First-principles data

Within r2SCAN meta-GGA, ordered In0.2Al0.8P0.4As0.6 (No. 119) is found to have a computed VBM–CBM gap of 1.6 eV.
Within GAM, Sc2Au2Zn3 (No. 12) ((100) in-plane biaxial strain of -1.2%) is found to have a near-Fermi-level density of states (DOS, window half-width ≈ 0.2 eV) of 0.597 states/eV per atom.
Within PET-OMAD-S+D3(BJ) (machine-learned potential), In3PAsSb (P3m1) is found to have an E_f of -0.1 eV atom⁻¹.
Within HSE06 hybrid DFT, Zn3TlInSe6 (No. 146) is found to have a m_e* of 0.14 m₀.
TiTaGe2Si2 (F222) was studied in HSE06 hybrid DFT, where its incompressibility equals 163 GPa.
Within r2SCANh, CaGa2S4 (No. 87) is found to have a computed minimum direct energy gap of 4.183 eV. In experiments on CaGa2S4 (orthorhombic, Fddd), the band gap is 4.2 eV.
Rn (No. 229) was studied in HSE06+BSE, where its binding energy of the lowest Q = 0 exciton equals 1.116 eV, its energy of the first bright exciton equals 4.950 eV and its n(589 nm) with excitonic effects equals 1.714.
Within DFT-LDA, Cr5Cu (No. 123) (remark: doubtful: it includes the strain energy of another functional's geometry) is found to have an E_f of 0.2 eV atom⁻¹.
La12Zn3Al (P4/mmm) was studied in SG4, where its near-Fermi-level density of states (DOS, window half-width ≈ 0.4 eV) equals 1.293 states/eV per atom.
Within mBEEF, LaCdIn2Al4 (P4/mmm) (+1.5% uniaxial strain along [110]) is found to have a V/N of 23 A^3/atom.
Within HSE06 hybrid DFT, Ag3Ga (No. 221) is found to have a near-Fermi-level density of states (DOS, window half-width ≈ 0.2 eV) of 0.275 states/eV per atom and a Fermi velocity averaged over the Fermi surface of 13.17 10⁵ m/s.
Within MACE-MPA-0 (machine-learned potential), Ta3Co2 (I4/mmm) is found to have a lowest optical phonon frequency at Γ (imaginary shown as negative) of 79.91 cm^-1.
Within PET-MAD-S 1.6+D3(BJ) (machine-learned potential), Fr4CuBr3 (No. 65) (remark: doubtful: it relaxed to a cell whose proportions differ from the given one's by over 8%) is found to have a lowest optical phonon frequency at Γ (imaginary shown as negative) of 14.64 cm^-1.
Re3VS4Te4 (No. 160) (in the Re3SnS4Te4 lattice) was studied in PBEsol+DMFT, where its largest lasting magnetic moment of any d shell in the paramagnetic regime equals 0.163 Bohr magnetons, its largest instantaneous d-shell magnetic moment equals 1.775 Bohr magnetons and its quasiparticle mass enhancement factor m*/m_b equals 1.073.
Ba2BiInS5 (No. 36) was studied in HSE06 hybrid DFT, where its E_f equals -1.4 eV atom⁻¹.
Ca3HgO (Pm-3m) (on the lattice of Ca3ZnO) was studied in DFT (PBEsol) (remark: doubtful), where its Hill-averaged shear modulus G_H equals 35.58 GPa, its Hill Young's modulus E_H equals 88.57 GPa, its second-order elastic constant C11 equals 91.57 GPa, its second-order elastic constant C12 equals 40.88 GPa, its Poisson's ratio (Voigt–Reuss–Hill average) equals 0.244 and its polycrystalline longitudinal sound velocity equals 4.511 km/s.
Within r2SCAN meta-GGA, Co4Si (No. 87) (moments aligned ferromagnetically) is found to have a V/N of 11 A^3/atom.
Within HSE06 hybrid DFT, Sc2CoCrO6 (R-3) is found to have a V/N of 10 A^3/atom.
Within AM05, CdZn4O5 (Immm) is found to have a computed VBM–CBM gap of 0.4 eV.
Within r2SCAN meta-GGA, Mn2HgGa (No. 123) (remark: doubtful) is found to have a V/N of 17 A^3/atom.
BaCa2Al (No. 63) (in the BaCa2Sn lattice) was studied in HSE06 hybrid DFT, where its near-Fermi-level density of states (DOS, window half-width ≈ 0.2 eV) equals 0.832 states/eV per atom, its Hill-averaged shear modulus G_H equals 8.73 GPa, its Hill Young's modulus E_H equals 22.75 GPa, its Poisson's ratio (Voigt–Reuss–Hill average) equals 0.303, its polycrystalline longitudinal sound velocity equals 3.520 km/s and its polycrystalline transverse sound velocity equals 1.870 km/s.
Within r2SCAN+SOC, ordered BaMg0.75Zn0.25 (No. 123) ((001) in-plane biaxial strain of +2.4%) is found to have a near-Fermi-level density of states (DOS, window half-width ≈ 0.2 eV) of 0.800 states/eV per atom, an elastic strain energy of 2.979 meV per atom and a ⟨σ_∥⟩ (tension positive) of 0.516 GPa.
Within PET-OMat-S (machine-learned potential), C15 NbCo2 (No. 227) is found to have a V/N of 13 A^3/atom. As measured, NbCo2 (Fd-3m) has a volume of 12.95 Å³/atom (diffraction).
Within rev-vdW-DF2, BSe (R-3m) is found to have a computed VBM–CBM gap of 1.7 eV.
Y2Ag (No. 189) (pressure: 1 GPa) was studied in vdW-DF-cx, where its computed VBM–CBM gap equals 0.0 eV.
Within HISS, Gd3SbO3 (No. 12) (remark: not the ground state) is found to have a total magnetic moment per atom of 3.0 μB/atom.
Within HSE06 hybrid DFT, NiGa3 (P42/mnm) is found to have a computed VBM–CBM gap of 0.0 eV.
TaAg3Al2 (No. 194) (in the TaCu3Al2 lattice) was studied in r2SCAN meta-GGA, where its computed VBM–CBM gap equals 0.0 eV.
CTe2 (No. 64) (pressure: 1.5 GPa) was studied in HSE06+D3(BJ), where its V/N equals 26 A^3/atom.
In2Ge2S7 (No. 227) (pressure: 4 GPa) was studied in SOGGA, where its V/N equals 19 A^3/atom.
La4PtZn2Pd (No. 25) was studied in HSE06 hybrid DFT, where its E_f equals -0.7 eV atom⁻¹.
cubic perovskite SrFeO3 (Pm-3m) (+2% biaxial strain in the (001) plane, other dimensions held) was studied in r2SCAN meta-GGA, where its total magnetic moment per atom equals 0.8 μB/atom. In the lab, unstrained SrFeO3 (Pm-3m) shows a saturation moment per atom of 0.7 μB (in a saturating field, 4 K, pulsed-field magnetization along [111]).